Calculated properties

Experiment gives Si0.5Ge0.5 (alloy, amorphous) an optical gap of 1.45 eV (film, hydrogenated a-Si,Ge:H, about 50 at.% Ge, glow discharge, Tauc plot). GW (G₀W₀@PBE) gives SiGe (P3m1, No. 156) (uniaxial strain ∥ [0001]: +1%) a computed bandgap of 0.82 eV.
r2SCAN predicts that ZrHf3C3As (Pmmm, No. 47) has a computed bandgap of 0.00 eV.
vdW-DF-cx predicts that NbVS4 (P-6m2, No. 187) has a computed bandgap of 0.00 eV.
GW (G₀W₀@PBE) predicts that Si2N2O (Cmc21) (-3% biaxial strain in the (010) plane) has a computed bandgap of 7.62 eV.
LDA predicts that α-sodium metaaluminate (ε_biax = +2.4% in the (0001) plane) has a computed bandgap of 4.14 eV.
When unstrained RbC8 (phase not stated) is measured, the band gap is 0 eV (a metal, no gap). PBE+D3(BJ) gives RbC8 (rubidium graphite) (P6/mmm, No. 191) (ε_biax = -3% in the (0001) plane) a computed bandgap of 0.00 eV.
PBE predicts that GeZnO2 (Pmn21) has a computed bandgap of 1.76 eV.
Experiment gives AlSb (F-43m) at ambient pressure a band gap of 1.6 eV. GW (G₀W₀@PBE) predicts that AlSb (aluminum antimonide) (F-43m, No. 216) (under an applied pressure of 3 GPa) has a computed bandgap of 1.60 eV.
PBEsol predicts that WTiSi4 (Amm2, No. 38) (uniaxial strain ∥ [100]: -2%) has a computed bandgap of 0.00 eV.
HSE06@PBE predicts that LuCs3F3Br3 (R3m, No. 160) (under an applied pressure of 1 GPa) has a computed bandgap of 5.45 eV.
PBEsol gives AlInCu2O5 (P63/mmc, No. 194) a computed bandgap of 0.00 eV.
Experiment gives MnBi (low-temperature phase, NiAs type, P63/mmc) at ambient pressure a band gap of 0 eV (metallic, no gap). PBEsol predicts that MnBi (manganese bismuth) (P63/mmc, No. 194) (under an applied pressure of 1.5 GPa) has a computed bandgap of 0.00 eV.
HSEsol predicts that W2MoSi6 (C222) (-1.2% biaxial strain in the (010) plane) has a computed bandgap of 0.26 eV.
HSE06 gives a two-dimensional (2D) nanosheet of TiSiTe (cell parameters taken from ZrSiTe) a computed bandgap of 0.00 eV.
PBE predicts that Ni2CoGe6 (I4/mmm, No. 139) (ε_biax = +0.5% in the (001) plane) has a computed bandgap of 0.00 eV.
AM05 gives Cd2SrAs2 (P-3m1, No. 164) (cell parameters taken from SrCd2Sb2) a computed bandgap of 0.00 eV.